- Ga5AlN6 (Cm): revPBE energy of formation -0.65 eV per atom
- O$_{3}$Ru$_{2}$ (R-3c): LDA density of states within about 0.2 eV of the Fermi level 0.668 states/eV per atom
- PbTiO3 (R3m), -1% uniaxial strain along [0001]: GW (G0W0@PBE) computed smallest direct gap 3.664 eV
- IrW (Pm-3m), fixed WAg cell: GGA-PBEsol density of states within about 0.2 eV of the Fermi level 1.715 states/eV per atom, mean Fermi velocity 4.213 10⁵ m/s
- CaCO3 (Pnma), +2.4% biaxial strain in the (001) plane: SevenNet-0+D3(BJ) (machine-learned potential) energy relative to the unstrained cell 3.318 meV/atom, mean in-plane stress, positive in tension 1.778 GPa
- WGeO4 (I-4m2): revTPSS (remark: doubtful: it includes the strain energy of another functional's geometry) energy of formation -1.58 eV per atom
- Cl$_{2}$Fe (R-3m): rev-vdW-DF2 energy of formation -0.84 eV per atom [observed: formation enthalpy -341.79 kJ/mol (298.15 K)]
- ordered CuAl$_{0.5}$Ga$_{0.5}$O$_{2}$ (P-3m1): SevenNet-l3i5 (machine-learned potential) (remark: without LO-TO splitting) top optical phonon 760 cm⁻¹
- GeSi$_{2}$ (C2/m), -1.5% (001) biaxial strain: Tersoff (force field) volume 20.5 Å³ per atom
- Ag$_{2}$MnO$_{3}$ (Cmc2$_{1}$): PBE+U largest spin moment on one atom 3.430 μB
- Pb2SbCl (P3m1): WC computed band gap 0.41 eV
- ordered HgS$_{0.2}$Te$_{0.8}$ (I4/mmm): PET-OMat-S (machine-learned potential) energy of formation 0.02 eV per atom
- Ge$_{2}$Si (P3m1): GGA-PBE computed smallest direct gap 0.555 eV
- AlGaO$_{3}$ (Cm): TASK computed smallest direct gap 4.959 eV [observed: AlGaO3 (alloy, R-3c): band gap 6.45 eV (film, XPS energy-loss onset)]
- ordered In$_{0.5}$Ga$_{0.5}$AlSe$_{3}$ (R3): GW (G0W0@PBEsol) computed band gap 0.84 eV
- Ba$_{2}$CaCl$_{6}$ (I4/mmm): GGA-PBE computed band gap 4.68 eV